Calculated properties

Compound	Symmetry	System	Functional	Remark	Result	experiment
Ba2Cu2BiS5	C2/m, #12	-	PET-MAD-S 1.6 (machine-learned potential)	-	Voigt–Reuss–Hill shear modulus 25.56 GPa; Young's modulus (Voigt–Reuss–Hill average) 65.77 GPa; Voigt-Reuss-Hill Poisson ratio ν_VRH 0.287; longitudinal wave velocity of the polycrystalline aggregate 3.976 km s⁻¹; transverse wave speed c_T in a polycrystalline solid 2.174 km s⁻¹; θ_D from elastic constants 251.4 K	-
AgCu9(100) surface	Cmmm, #65	5.5 Å thin film	HSE06	doubtful: it includes the strain energy of another functional's geometry	surface energy per unit area 1.3 J/m²	-
HfTaS2Se2	P2/m	-	LDA	-	density of electronic states g(E) within roughly 0.2 eV on either side of the Fermi level 0.354 states/eV per atom	-
Ga6NP3As2	P1, #1	neutral arsenic vacancy defect (Vac_As) (site 1 of 2), relative to the pure elements, supercell of 24 atoms	r2SCAN+D3(BJ)	-	E_f 2.5 eV	-
Hf4TiN5	I4/m	-	r²SCAN	-	cell volume per atom 11 A^3/atom	-
RhPtCu2(11-20) surface	R3m, #160	8.0 Å thin film	GGA-PBEsol	-	surface energy per unit area 2.3 J/m²	-
In3SbS6	P2_1/m, #11	silicon incorporated on the antimony sublattice (Si_Sb), 1 out of 4	r²SCAN	doubtful: the result may have an error that comes from the set-up or the analysis	⟨d_NN⟩ (dopant site, 7-fold coordination) 2.852 Å	-
CaMo6Se8	R-3	Te substituting for Se (next to 1 Ca and 3 Mo), 1 in 16	GGA-PBEsol	-	density of electronic states g(E) within roughly 0.4 eV on either side of the Fermi level 0.425 states/eV per atom	-
ZrBrCl	-	neutral bromine antisite on the chlorine site (Br_Cl) in a sheet, relative to the pure elements, supercell of 36 atoms	HSE06	doubtful: it includes the strain energy of another functional's geometry	E_f 0.4 eV	-
CaPtSi	Pnma, #62	-	SevenNet-l3i5 (machine-learned potential)	-	cell volume per atom 19 A^3/atom	-
BiSb3Te6	Pm, #6	2D form, 1 layer thick	LDA	-	calculated direct band gap 0.897 eV	bulk BiSb3Te6 (alloy, R-3m): band gap 0.17 eV (FTIR absorption edge)
Ga4Si2SeS	I-4, #82	-	PET-OMat-S (machine-learned potential)	-	bulk modulus K 57 GPa	-
TiAu4	C2/m, #12	lead incorporated on the titanium sublattice (Pb_Ti), 1 out of 6	TM	doubtful: it includes the strain energy of another functional's geometry	substitution energy E_sub 2.0 eV	-
Al2SiTe	I-42d, #122	-	GGA-PBEsol	doubtful	electron effective mass m* 0.33 m0	-
CuBr2	C2/m, #12	2D form, 3L	LDA	-	cleavage energy 0.3 J/m²	-
Cs2Rb2Na8As3P	Fmm2	-	GGA-PBEsol	-	energy relative to the composition-weighted average of CsRbNa4As2 and CsRbNa4P2 in their Pmm2 forms 0.277 meV atom⁻¹	-